First-principles data

| formula | symmetry | theory | remark | result | measured |
|---|---|---|---|---|---|
| orthorhombic Sr2Pb2TeBr6 | Imm2 | r2SCAN with spin-orbit coupling | - | r²SCAN band gap including spin–orbit coupling 1.94 eV | - |
| tetragonal ScCr2Ga | I4/mmm | r2SCAN+rVV10 | - | mean atomic volume 16.2 Å3/atom | - |
| monoclinic NaClO2 | C2/c | r2SCAN meta-GGA | - | formation energy from the elements -0.72 eV atom⁻¹ | formation enthalpy = -72.65 kcal/mol, or -0.7876 eV/atom (298 K) |
| scheelite-type YVO4 | I4_1/a | r2SCAN+rVV10 | without LO-TO splitting | ω_max(Γ) 852 cm⁻¹ | highest zone-centre phonon = 829 cm⁻¹ (Raman) |
| hexagonal ScCuSi | P6_3mc | r2SCAN meta-GGA | - | mass per unit volume 4.83 g/cm^3; decomposition energy (negative if stable) -55 meV per atom; crystal binding energy relative to isolated atoms 4.89 eV atom⁻¹; total density of states (TDOS) at EF 0.12 per eV per atom | ScCuSi (TiNiSi type, Pnma): density = 4.81 g/cm³ (X-ray density, X-ray diffraction) |
| orthorhombic SrAuAl | Pnma | r2SCAN meta-GGA | - | mass per unit volume 7.31 g/cm^3; decomposition energy (negative if stable) 26 meV per atom; crystal binding energy relative to isolated atoms 3.59 eV atom⁻¹; total density of states (TDOS) at EF 0.35 per eV per atom | - |
| SrCuAs | P63/mmc | HSE06 hybrid DFT | - | computed VBM–CBM gap 0.53 eV | - |
| orthorhombic SrIrSn2 | Cmcm | r2SCAN meta-GGA | - | magnetic moment 0.00 μ_B/atom | - |
| Na3NO4 | Cm | HSE06 hybrid DFT | - | computed Eg^dir 5.95 eV | - |
| SrRh2Si2 | I4/mmm | DFT (PBEsol) | - | ρ(300 K) for 8 nm × 8 nm wire 24.4 μΩ-cm | - |
| hexagonal CaAs | P-62m | r2SCAN+rVV10 | - | formation energy from the elements -1.29 eV atom⁻¹ | - |
| monoclinic Mg5TaO3N3 | Cm | r2SCAN+rVV10 | - | mass per unit volume 5.55 g/cm^3; crystal binding energy relative to isolated atoms 5.52 eV atom⁻¹ | - |